First-principles data

We ran HSE06 on Al3AsSb2 in #44 (pressure: 3 GPa) and found that its computed Eg (direct) is 1.692 eV.
When AlAsB2P2 in #119 is calculated with HSE06, the computed Eg (direct) is 1.484 eV.
When Ga2AlP2As in I-4m2 (-2.25% biaxial strain in the (001) plane, other dimensions held) is calculated with DD-RSH-CAM, the computed Eg (direct) is 2.447 eV.
We ran HSE06 on Zn6S5Se in R3m and found that its computed Eg (direct) is 2.766 eV.
We ran HSE06 on LaLi2Te4Y in #10 and found that its computed Eg (direct) is 1.669 eV.
When GaNaO2 in #166 (under biaxial strain of +3% in the (0001) plane) is calculated with PBEsol, the computed Eg (direct) is 2.871 eV.
When SeOF2 in P21/m is calculated with sX-LDA, the computed Eg (direct) is 5.471 eV.
We ran DD-PBE0 on O7TaY3 in #63 and found that its computed Eg (direct) is 5.902 eV.
We ran r²SCANh on ZrGe2O6 in Cm and found that its computed Eg (direct) is 5.342 eV.
When O3RbTa in #148 is calculated with TASK, the computed Eg (direct) is 5.620 eV.
In experiments on GaAs0.5Sb0.5 (alloy, F-43m), the band gap is 0.81 eV. We ran HSE06 on AsGa2Sb in #8 and found that its computed Eg (direct) is 0.711 eV.
When In2GaAl2N5 in R3m (+1% uniaxial strain along [1-100]) is calculated with DD-r²SCANH, the computed Eg (direct) is 2.325 eV.
Experimentally, In2O3 (cubic, Ia-3) has a band gap of 2.8 eV. We ran LC-ωPBE on In2O3 in #12 and found that its computed Eg (direct) is 7.726 eV.
When LiN2P in #122 is calculated with HSE06@PBE, the computed Eg (direct) is 5.969 eV.
We ran HSE06 on scheelite-type BaO4W (under biaxial strain of +2% in the (001) plane) and found that its computed Eg (direct) is 6.327 eV.
We ran DD-RSH-CAM on AlCdSbSe in #160 and found that its computed Eg (direct) is 1.410 eV.
When Br6Ra2Sr in #189 is calculated with PBE0, the computed Eg (direct) is 5.461 eV.
We ran WC on PbHg3S2Te2 in Amm2 and found that its computed Eg (direct) is 0.525 eV.
We ran evGW0@r²SCAN on Na3Sr3P2Sb in P-62m and found that its computed Eg (direct) is 2.025 eV.
We ran HLE17 on BaF6Ti in #166 (+2.4% axial strain in the [11-20] direction) and found that its computed Eg (direct) is 4.570 eV.
When InLiPdTi in #216 is calculated with r²SCAN, the computed Eg (direct) is 1.117 eV.
When BrCs3F2 in #164 (-4.5% (10-10) biaxial strain, out-of-plane dimension fixed) is calculated with HSE12+SOC, the computed Eg (direct) is 5.983 eV.
When Na2CO3 in P63/mcm is calculated with DD-PBE0, the computed Eg (direct) is 9.535 eV.
Experimentally, BiO4Ta (P-1) has a band gap of 3.06 eV (powder, UV-vis diffuse reflectance). We ran HSE06 on BiO4Ta in #88 and found that its computed Eg (direct) is 4.836 eV.
We ran CAM-B3LYP on AuTlBr4 in C2/m (-2.25% biaxial strain in the (010) plane) and found that its computed Eg (direct) is 4.208 eV.
When Cl2NbSe2 in #12 is calculated with HSE06+D3, the computed Eg (direct) is 1.756 eV.
We ran HSE06 on LiRhSe2 in #166 and found that its computed Eg (direct) is 1.867 eV, its directionally averaged hole effective mass (harmonic mean) is 0.930 m_e, its Hill-averaged shear modulus GH is 27.58 GPa, its VRH Young's modulus is 71.81 GPa, its elastic constant C11 is 140.2 GPa and its elastic constant C12 is 52.20 GPa.
We ran HLE17 on AlO6Sb2Sc in #160 (applied [1-100]–[0001] shear of +2.25%) and found that its computed Eg (direct) is 4.109 eV.
We ran HSE06+D3(BJ) on AlInS3 in #160 (under biaxial strain of +1.5% in the (0001) plane) and found that its computed Eg (direct) is 2.752 eV.
We ran LDA on AsClTe in #156 and found that its computed Eg (direct) is 0.996 eV.
When Au2KRbSSe in #38 (under biaxial strain of +0.5% in the (001) plane) is calculated with r²SCAN+SOC, the computed Eg (direct) is 2.376 eV.
When F5GeIn in #15 (with the lattice vectors of GeBiF5) is calculated with sX-LDA, the computed Eg (direct) is 4.231 eV.